DFT results

Formula & Symmetry & Method & Result & measured \\
\hline
KMn2AuP2 & I4mm & HSE06 & calculated Eg^dir 1.24 eV & - \\
tetragonal NaLiO & P4/nmm, No. 129 & HSE06 & calculated Eg^dir 4.98 eV & - \\
hexagonal SbTeCl9 & P6_3, No. 173 & HSE06 & calculated Eg^dir 3.22 eV & - \\
Sr3AlHO4 & I4/mcm & HSE06 & calculated Eg^dir 6.06 eV & - \\
KLaTe2 & R-3m & HSE06 & calculated Eg^dir 2.81 eV & - \\
monoclinic ScSiB3O8 & P2_1/c, No. 14 & r2SCAN & calculated Eg^dir 4.47 eV & - \\
orthorhombic Li2SiO3 & Cmc2_1, No. 36 & HSE06 & calculated Eg^dir 7.49 eV; D_calc 2.54 g cm⁻³; E_compound − E_competing phases -38 meV atom⁻¹ & density 2.52 g/cm³ (298 K) \\
cubic Na2TlSb & Fm-3m, No. 225 & HSE06 & calculated Eg^dir 0.82 eV & - \\
rhombohedral AlSn2TaO6 & R3, No. 146 & HSE06 & calculated Eg^dir 4.04 eV; calculated band gap with SOC 3.38 eV; D_calc 5.19 g cm⁻³; E_compound − E_competing phases 33 meV atom⁻¹ & - \\
Tl2SrO2 & R-3m & r2SCAN+rVV10 & calculated Eg^dir 2.06 eV & - \\
hexagonal K3Ta3O6(BO3)2 & P-62m, No. 189 & HSE06 & calculated Eg^dir 4.39 eV; calculated band gap with SOC 4.21 eV & band gap 4.0 eV (tungsten bronze), optical gap 4.2 eV (at an unstated temperature) \\
tetragonal BaMg(O2)2 & I4_1/amd, No. 141 & HSE06 & calculated Eg^dir 4.48 eV & - \\
rhombohedral Mg2TiO4 & R3m, No. 160 & HSE06 & calculated Eg^dir 4.54 eV & - \\
Suzuki-type Li6MgBr8 & Fm-3m & r2SCAN & calculated Eg^dir 5.57 eV & - \\
ZnSnSb2 & I-42d & HSE06 & calculated Eg^dir 0.47 eV & band gap 0.4 eV \\
tetragonal Ba(N3)Cl & I-4m2, No. 119 & HSE06 & calculated Eg^dir 5.65 eV & - \\
monoclinic ScSbO4 & P2/c, No. 13 & HSE06 & calculated Eg^dir 4.93 eV; D_calc 5.50 g cm⁻³ & - \\
trigonal Hg3SiS2F6 & P-3m1, No. 164 & HSE06 & calculated Eg^dir 4.94 eV & - \\
cubic LiBiSe2 & Fd-3m, No. 227 & HSE06 & calculated Eg^dir 2.25 eV & - \\
orthorhombic KNbO3 & Amm2, No. 38 & HSE06 & calculated Eg^dir 4.36 eV & - \\
rhombohedral Ca3CdBr8 & R-3m, No. 166 & HSE06 & calculated Eg^dir 4.28 eV & - \\
monoclinic KNa2BP2 & C2/m, No. 12 & r2SCANh & calculated Eg^dir 2.90 eV; D_calc 1.72 g cm⁻³ & - \\
hexagonal NaBa(CO3)F & P-6m2, No. 187 & HSE06 & calculated Eg^dir 5.39 eV & - \\
monoclinic Na3(BF4)F2 & P2_1/m, No. 11 & HSE06 & calculated Eg^dir 8.20 eV & - \\